DFT results

compound	space group	case	theory	remark	result	measured
ordered Al₀.₅Ga₀.₅N	P3m1, No. 156	+1.2% uniaxial strain parallel to [0001]	DFT (PBEsol)	-	a 3.139 Å; cell length c 5.157 Å; density ρ 4.706 g/cm^3; nearest-neighbor distance averaged over all atoms 1.915 Å; shortest bond length from N to its first coordination sphere 1.907 Å; longest N–X distance (X = first-shell neighbor) 1.972 Å	-
Ta₃Zr₂Fe₂	C2/m, No. 12	ε_biax = -1.2% in the (001) plane	vdW-DF2	-	DOS near EF (about ±0.2 eV) 0.845 states/eV per atom	-
TiPo	P6₃/mmc, No. 194	-	DFT (PBEsol)	-	lowest zone-center optical phonon frequency (negative if imaginary) 93.73 cm⁻¹	-
CBr₂Se₄	Pna2₁, No. 33	-	r2SCAN+rVV10	-	volume per atom 26.6 Å³ per atom	volume = 26.82 Å³/atom (diffraction)
Ir2Cu4Al	C2/m	-	DFT (r2SCAN)	-	DOS near EF (about ±0.2 eV) 0.342 states/eV per atom	-
Si₃Ge₄	C2/m, No. 12	at 1 GPa	PET-OMat-S (machine-learned potential)	-	volume per atom 21.9 Å³ per atom	-
PdAg₂Cu₃Sn₆	P3m1, No. 156	-	DFT (PBEsol)	-	volume per atom 19.9 Å³ per atom	-
Ti₂W₅	C2/m, No. 12	-	DFT (PBEsol)	-	lowest zone-center optical phonon frequency (negative if imaginary) 109.0 cm⁻¹	-
Al₃B₃Sb₄As₂	P3m1, No. 156	-	MS2	-	volume per atom 21.6 Å³ per atom	-
SrHgGeSe₄	Ama2, No. 40	-	r2SCAN0	-	theoretical smallest valence-to-conduction band gap at the same k-point 2.987 eV	optical gap = 2.42 eV (at an unstated temperature)
ordered PbSe₀.₅S₀.₅	P-4m2, No. 115	-	SCAN+rVV10	-	theoretical smallest valence-to-conduction band gap at the same k-point 0.949 eV	PbSe0.5S0.5 (alloy, Fm-3m): band gap = 0.33 eV (300 K)
alpha-SnO	P4/nmm, No. 129	-2.4% uniaxial strain parallel to [110]	DFT-LDA	-	DOS near EF (about ±0.2 eV) 0.053 states/eV per atom; elastic strain energy 6.117 meV per atom; stress along the uniaxial loading direction (positive for tension) -4.813 GPa	-
Ir₃Co	I4/mmm, No. 139	+1% uniaxial strain parallel to [001]	HSE12s	-	theoretical bandgap energy 0.00 eV	-
S	C2/c, No. 15	at 3 GPa	LC-ωPBE	-	theoretical bandgap energy 7.15 eV	S (Fddd) at ambient pressure: band gap = 2.6 eV (300 K)
PbMgSe₂	Cm, No. 8	-	SCAN	-	theoretical bandgap energy 1.36 eV	-
CsRbBr₂Cl₄	R-3m, No. 166	-	MS0	-	electron effective mass m* 1.28 m_e	-
IrRu₄Ag₃	P3m1, No. 156	-	PBEsol+DMFT	-	theoretical bandgap energy 0.00 eV	-
TiFeNiGa	F-43m, No. 216	-	DFT (r2SCAN)	not the ground state	lowest zone-center optical phonon frequency (negative if imaginary) 206.6 cm⁻¹	-
BaMg₂Ni₃	P4/mmm, No. 123	-	r2SCAN+rVV10	-	E_form 0.19 eV atom⁻¹	-
KInPo	P2₁/m, No. 11	-	MVS	-	hole effective mass (harmonic mean over directions) 0.147 m_e	-
RhSiS	P2₁/c, No. 14	-	DFT (r2SCAN)	-	DOS near EF (about ±0.4 eV) 0.181 states/eV per atom	-
MnPd₄Cu₃Ni	Fmm2, No. 42	at 4 GPa	hybrid DFT (HSE06)	-	total magnetic moment per atom 0.62 μB per atom	-
Rh₂Ni₁₂CuAg	Cmmm, No. 65	-	SevenNet-0 (machine-learned potential)	-	modulus of rigidity (Hill average) 60.23 GPa; Young's modulus E in the Hill approximation 164.1 GPa; VRH Poisson's ratio 0.362; longitudinal sound speed in the polycrystalline material 5.409 km/s; transverse sound velocity vt of the polycrystalline aggregate 2.515 km/s; Debye temperature from elastic constants 370.5 K	-
C6H18BGaO	P21/c	at 2 GPa	rVV10	-	hole effective mass (harmonic mean over directions) 3.664 m_e	-
H3GaNF3	Aem2	+2.25% biaxial strain in the (010) plane, other dimensions held	DFT (PBEsol)	-	elastic strain energy 1.911 meV per atom; avg. in-plane stress (+ = tension) 2.280 GPa	-
Mg₂Al₂Se₅	P-3m1, No. 164	at 3 GPa	HSE06+D3	-	volume per atom 21.6 Å³ per atom	-
Hf₂Ni₃Si₄	P-3m1, No. 164	using the Ti₂Ni₃Si₄ cell parameters	hybrid DFT (HSE06)	-	DOS near EF (about ±0.2 eV) 0.297 states/eV per atom	-
NaSrFe₂F₇	Imma, No. 74	-	PBE+U	-	a 7.592 Å; unit-cell parameter b 7.707 Å; cell length c 10.75 Å	-
Ca₃In₂O₅Se	P4/mmm, No. 123	-	SevenNet-0 (machine-learned potential)	-	lowest zone-center optical phonon frequency (negative if imaginary) -184.4 cm⁻¹	-
C₆Br₆	P2₁/c, No. 14	-	GW (G0W0 from r2SCAN)	-	theoretical smallest valence-to-conduction band gap at the same k-point 4.909 eV	-
MnRhCoGe	F-43m, No. 216	-	DFT (r2SCAN)	-	bulk modulus 196 GPa	-
Mn₆Ga₂Al	C2/m, No. 12	-	HSEsol	-	DOS near EF (about ±0.2 eV) 0.294 states/eV per atom; spin polarisation near the Fermi level -27.70 %; largest single-site spin moment (m_max) 3.939 μB	-